LAK run on Rb(H₂SeO₃)(HSeO₃) [P2₁2₁2₁] finished: volume = 14 Å³ per atom [measured: volume = 13.84 Å³/atom (diffraction)]
r2SCAN+D4 run on B20 cobalt monosilicide finished: volume = 10 Å³ per atom
LDA run on bismuth orthosilicate [I-43d] finished: volume = 14 Å³ per atom [measured: volume = 14.32 Å³/atom (diffraction)]
LDA run on hcp scandium [P6₃/mmc] finished: volume = 23 Å³ per atom [measured: volume = 24.81 Å³/atom (diffraction)]
vdW-DF2 run on lanthanum copper oxytelluride [P4/nmm] finished: volume = 23 Å³ per atom
r2SCAN+D4 run on γ′-tetrairon mononitride [Pm-3m] finished: volume = 11 Å³ per atom [measured: Fe4N (P-43m): volume = 10.89 Å³/atom (diffraction)]
PBE run on dimercury sulfate [P2/c] finished: volume = 19 Å³ per atom [measured: volume = 16.61 Å³/atom (diffraction)]
BEEF-vdW run on hexagonal P4O10 [R3c] finished: volume = 15 Å³ per atom [measured: volume = 14.59 Å³/atom (diffraction)]
LAK run on Eu₂ZnGe₂OS₆ [P-42₁m] finished: volume = 23 Å³ per atom
vdW-DF-cx run on Tl₂Cu₂SnS₄ [Ibam] finished: volume = 22 Å³ per atom [measured: volume = 22.58 Å³/atom (175 K, diffraction)]
RPBE run on cerussite (lead(II) carbonate) finished: volume = 15 Å³ per atom [measured: volume = 13.54 Å³/atom (diffraction)]
HSE06+D3 run on K₃Cr₂P₃S₁₂ [P2₁/c] (remark: it relaxed far from the starting structure) finished: volume = 24 Å³ per atom [measured: volume = 26.15 Å³/atom (diffraction)]
PET-MAD (a learned potential that was trained on r2SCAN), at its own relaxed structure and not DFT's run on strontium dihydroxide [Pnma] finished: volume = 12 Å³ per atom
rVV10 run on SrCu₂O₂ [I4₁/amd] finished: volume = 15 Å³ per atom
rVV10 run on rhenium tetraboride [P6₃/mmc] finished: volume = 8 Å³ per atom
PBE run on Th₃Si₂ [P4/mbm] finished: volume = 26 Å³ per atom [measured: volume = 25.50 Å³/atom (diffraction)]